{"compound": "In2Ge2O5", "space_group": "P-3m1", "method": "rVV10", "volume per atom [Å3/atom]": 14.0}
{"compound": "ordered Al₂Se₁.₅Te₁.₅", "space_group": "P2/m, #10", "method": "DFT-LDA", "volume per atom [Å3/atom]": 23.5}
{"compound": "CuPt-ordered In₀.₅Ga₀.₅P", "system": "pressure: 0.5 GPa", "method": "MACE-MPA-0 (machine-learned potential)", "volume per atom [Å3/atom]": 23.7}
{"compound": "RhCu₂", "space_group": "P3̄m1, #164", "method": "vdW-DF-cx", "volume per atom [Å3/atom]": 12.4}
{"compound": "SrHfPt₂", "space_group": "Amm2, #38", "method": "PET-OMAD-S (machine-learned potential)", "volume per atom [Å3/atom]": 21.5}
{"compound": "VW₄Ge₃Si₇", "space_group": "Cm, #8", "system": "under biaxial strain of -3.6% in the (100) plane", "method": "PET-OMat-S (machine-learned potential)", "volume per atom [Å3/atom]": 13.3}
{"compound": "Pd₅TlAs", "space_group": "P4/mmm, #123", "method": "PET-OMat-S (machine-learned potential)", "volume per atom [Å3/atom]": 17.0}
{"compound": "Ta7WC6Si2", "space_group": "Cm", "system": "+0.8% uniaxial strain along [001]", "method": "MACE-MPA-0 (machine-learned potential)", "volume per atom [Å3/atom]": 12.6}
{"compound": "InNaO", "space_group": "P4/mmm, #123", "method": "revPBE", "volume per atom [Å3/atom]": 18.5}
{"compound": "CaPbTi2O6", "space_group": "P4/mmm", "method": "GGA-PBEsol", "volume per atom [Å3/atom]": 11.7}
{"compound": "ordered Ba₁.₅Sr₁.₅PbS", "space_group": "P4̄m2, #115", "method": "PET-OMat-S (machine-learned potential)", "volume per atom [Å3/atom]": 41.0}
{"compound": "ordered Sn₀.₄Si₀.₁Ge₀.₅", "space_group": "Imm2, #44", "system": "+1.5% strain applied along the [010] axis", "method": "MACE-MPA-0 (machine-learned potential)", "volume per atom [Å3/atom]": 27.6}
{"compound": "B₂NP", "space_group": "P4̄m2, #115", "method": "DFT-LDA", "volume per atom [Å3/atom]": 8.5}
{"compound": "MgZn₄SnO₆", "space_group": "P3m1, #156", "method": "MACE-MPA-0 (machine-learned potential)", "volume per atom [Å3/atom]": 13.3}
{"compound": "gray tin (elemental tin)", "system": "under biaxial strain of -0.5% in the (001) plane", "method": "GGA-PBEsol", "volume per atom [Å3/atom]": 34.5, "measured": "unstrained Sn (Fd-3m): volume = 34.19 Å³/atom (diffraction)"}
{"compound": "ordered Cd₀.₇₅Zn₀.₂₅S", "space_group": "P3m1, #156", "method": "r²SCAN", "volume per atom [Å3/atom]": 24.0}
{"compound": "ScVGaAs", "space_group": "Pmn21", "system": "at 4 GPa", "method": "PET-MAD-S 1.6 (machine-learned potential)", "volume per atom [Å3/atom]": 15.9}
{"compound": "Li₂MgSb₂O₇", "space_group": "I4/mmm, #139", "method": "PET-OMAD-S+D3(BJ) (machine-learned potential)", "volume per atom [Å3/atom]": 11.3}
{"compound": "V2O5", "space_group": "P-1", "system": "+3% biaxial strain in the (100) plane", "method": "PET-MAD-S 1.6+D3(BJ) (machine-learned potential)", "volume per atom [Å3/atom]": 13.0, "measured": "unstrained V2O5 (Pmmn): volume = 12.65 Å³/atom (diffraction)"}
{"compound": "ordered Sn₀.₁₂₅Si₀.₈₇₅", "space_group": "P3m1, #156", "method": "GFN1-xTB (tight binding)", "volume per atom [Å3/atom]": 23.0}
{"compound": "CrMoCN", "space_group": "P-6m2", "system": "at 4 GPa", "method": "PET-MAD-S 1.6 (machine-learned potential)", "volume per atom [Å3/atom]": 9.2}
{"compound": "WTeO6", "space_group": "R-3", "system": "+1% biaxial strain in the (0001) plane", "method": "PET-OMat-S (machine-learned potential)", "volume per atom [Å3/atom]": 13.1}
{"compound": "Ni₃Cu₃Sn₂", "space_group": "Pmm2, #25", "system": "+2.4% strain applied along the [001] axis", "method": "SevenNet-0 (machine-learned potential)", "volume per atom [Å3/atom]": 13.6}
{"compound": "TiSnS₄", "space_group": "Imma, #74", "method": "PET-OMAD-S (machine-learned potential)", "volume per atom [Å3/atom]": 21.1}
{"compound": "K₂Ta₂P₃Cl₃", "space_group": "Amm2, #38", "method": "GGA-PBE", "volume per atom [Å3/atom]": 23.3}
{"compound": "Hf3GeO8", "space_group": "Amm2", "method": "GGA-PBEsol", "volume per atom [Å3/atom]": 10.6}
{"compound": "K₂Na₂OI₂", "space_group": "I4/mmm, #139", "system": "pressure: 2 GPa", "method": "SevenNet-l3i5+D3(BJ) (machine-learned potential)", "volume per atom [Å3/atom]": 27.6}
{"compound": "InAlPSb", "space_group": "Pmm2", "system": "-1% biaxial strain in the (001) plane", "method": "PET-OMat-S (machine-learned potential)", "volume per atom [Å3/atom]": 27.7}
{"compound": "rhombohedral tungsten(IV) sulfide", "method": "optB88-vdW", "volume per atom [Å3/atom]": 18.4, "measured": "volume = 17.74 Å³/atom (diffraction)"}
{"compound": "CrZr3N4", "space_group": "R-3m", "method": "GGA-PBE", "volume per atom [Å3/atom]": 11.3}
{"compound": "LaPt₃B", "space_group": "P6/mmm, #191", "system": "under biaxial strain of -0.8% in the (0001) plane", "method": "MACE-MPA-0 (machine-learned potential)", "volume per atom [Å3/atom]": 17.1}
{"compound": "BaSrIrO₄", "space_group": "I4mm, #107", "system": "under biaxial strain of -2% in the (001) plane", "method": "GGA-PBEsol", "volume per atom [Å3/atom]": 14.0}